{"compound": "L12 ScPd3", "space_group": "Pm-3m", "method": "DFT (PBEsol)", "mass density [g/cc]": 9.858, "average nearest-neighbour interatomic distance [Å]": 2.789, "cell length a [Å]": 3.944, "⟨d_NN⟩ (Sc site, 12-fold coordination) [Å]": 2.789, "experiment": "a = 3.969 Å (diffraction)"}
{"compound": "3C-silicon carbide", "space_group": "F-43m", "method": "WC", "effective mass of electrons [m_0]": 0.29, "experiment": "electron mass 0.31 m_e (zincblende)"}
{"compound": "rocksalt titanium carbide", "space_group": "Fm-3m", "system": "+2.4% biaxial strain in the (001) plane, other dimensions held", "method": "DFT (PBEsol)", "ab-plane electron-phonon resistivity at 300 K [μΩ-cm]": 16.03, "phonon contribution to the c-axis resistivity at 300 K [μΩ-cm]": 14.84, "electron-phonon interaction constant lambda": 0.225, "electron MFP at 300 K [nm]": 17.73, "experiment": "unstrained TiC (NaCl type, Fm-3m): resistivity 52 μΩ cm (298 K); unstrained TiC (face-centred cubic, Fm-3m): resistivity 68 μΩ cm (298 K)"}
{"compound": "wurtzite indium nitride", "space_group": "P63mc", "system": "+0.5% uniaxial strain along [0001]", "method": "DFT (PBEsol)", "cell length a [Å]": 3.536, "length of lattice vector c [Å]": 5.749, "mass density [g/cc]": 6.873, "average nearest-neighbour interatomic distance [Å]": 2.160, "shortest In–neighbor distance in the first coordination shell [Å]": 2.160, "longest In–X distance (X = first-shell neighbor) [Å]": 2.170, "experiment": "unstrained InN (P63mc): a = 3.533, c = 5.693 Å (300 K), density 6.88 g/cm³"}
{"compound": "zincblende aluminum arsenide", "space_group": "F-43m", "method": "GFN1-xTB (tight binding)", "mean atomic volume [A^3/atom]": 21.7, "experiment": "volume 22.67 Å³/atom (diffraction)"}
{"compound": "β-lanthanum", "method": "AM05", "DOS within ~0.4 eV of E_F [states/eV per atom]": 1.604}
{"compound": "BaGeF6", "space_group": "R-3m", "method": "r2SCAN meta-GGA", "cell length a [Å]": 7.329, "length of lattice vector c [Å]": 7.106, "mass density [g/cc]": 4.883, "average nearest-neighbour interatomic distance [Å]": 1.930, "experiment": "a = 7.3, c = 7.11 Å (BaSiF6 type), density 4.56 g/cm³"}
{"compound": "B3 aluminum phosphide", "system": "at 1.5 GPa", "method": "DFT (PBEsol)", "mean atomic volume [A^3/atom]": 20.2}
{"compound": "AlB2-type VB2", "space_group": "P6/mmm", "method": "r2SCAN meta-GGA", "DOS within ~0.2 eV of E_F [states/eV per atom]": 0.379, "average v_F [10⁵ m/s]": 5.147, "VRH shear modulus G [GPa]": 256.3, "aggregate Young's modulus Y (VRH) [GPa]": 596.7, "elastic tensor component C11 [GPa]": 718.8, "elastic tensor component C12 [GPa]": 122.3, "experiment": "Young's modulus 510 GPa"}
{"compound": "ordered Ge0.5Si0.5C", "space_group": "P-6m2", "system": "-3% uniaxial strain along [1-100]", "method": "r2SCAN+D3(BJ)", "strain energy [meV per atom]": 19.57, "uniaxial stress (tension positive) [GPa]": -13.42}
{"compound": "silver subfluoride (Ag2F)", "system": "+2% uniaxial strain along [1-100]", "method": "RPBE", "DOS within ~0.2 eV of E_F [states/eV per atom]": 0.133, "intraband plasma frequency ω_p (isotropic average) [eV]": 4.388, "directionally averaged resistivity–mean free path product [10⁻¹⁶ Ω m²]": 25.11, "strain energy [meV per atom]": 0.689, "uniaxial stress (tension positive) [GPa]": 0.755}
{"compound": "RuPdGe", "space_group": "F-43m", "method": "PET-OMat-S (machine-learned potential)", "mean atomic volume [A^3/atom]": 16.3}
{"compound": "PtMo", "space_group": "Pmma", "method": "DFT (PBEsol)", "remark": "doubtful: the average over energy may be far from the value at the Fermi level itself, and can even change the other way", "DOS within ~0.2 eV of E_F [states/eV per atom]": 0.711}
{"compound": "B1 potassium bromide", "system": "at 3 GPa", "method": "DFT (PBEsol)", "Poisson's ratio (Voigt–Reuss–Hill average)": 0.344, "experiment": "KBr (rock salt, Fm-3m) at ambient pressure: Poisson's ratio 0.275 (300 K, Hill average of single-crystal constants, ultrasonic pulse)"}
{"compound": "rock-salt PbSe", "space_group": "Fm-3m", "method": "HSE06 hybrid DFT", "calculated band gap [eV]": 0.79, "experiment": "band gap 0.27 eV (halite)"}
{"compound": "zinc silicon nitride (ZnSiN2)", "space_group": "R-3m", "system": "+1.6% biaxial strain in the (0001) plane, other dimensions held", "method": "DFT-LDA", "calculated minimum direct band gap [eV]": 2.493}
{"compound": "α-boron", "space_group": "R-3m", "method": "PET-OMAD-S (machine-learned potential)", "mean atomic volume [A^3/atom]": 7.2, "experiment": "volume 7.32 Å³/atom (diffraction)"}
{"compound": "Ti2Cd", "space_group": "I4/mmm", "system": "+1.6% biaxial strain in the (001) plane", "method": "r2SCAN meta-GGA", "softest optical mode frequency at q = 0 (negative if unstable) [cm⁻¹]": 105.3}
{"compound": "silver (Ag)", "space_group": "Fm-3m", "system": "+4.5% shear strain between [110] and [001]", "method": "PET-MAD-S 1.6 (machine-learned potential)", "strain energy [meV per atom]": 4.617, "shear stress [GPa]": 1.866}
{"compound": "HfZr2CN2", "space_group": "P-3m1", "method": "DFT (PBE)", "remark": "doubtful: it includes the strain energy of another functional's geometry", "formation energy from the elements [eV per atom]": -1.52}
{"compound": "cobalt(II) telluride (CoTe)", "space_group": "P63/mmc", "method": "r2SCAN meta-GGA", "DOS within ~0.2 eV of E_F [states/eV per atom]": 0.724, "average v_F [10⁵ m/s]": 3.604}
{"compound": "AgNa3Br4", "space_group": "Pm-3m", "method": "DFT (PBEsol)", "total (electronic + ionic) dielectric constant": 9.9}
{"compound": "HfTi2CN2", "space_group": "I4mm", "method": "DFT (PBEsol)", "cell length a [Å]": 3.070, "length of lattice vector c [Å]": 13.15, "mass density [g/cc]": 8.421, "average nearest-neighbour interatomic distance [Å]": 2.102}
{"compound": "PbSn2", "space_group": "Fm-3m", "method": "DFT (PBEsol)", "DOS within ~0.2 eV of E_F [states/eV per atom]": 0.422, "elastic tensor component C11 [GPa]": 35.09, "elastic tensor component C12 [GPa]": 45.50, "elastic tensor component C44 [GPa]": -8.83}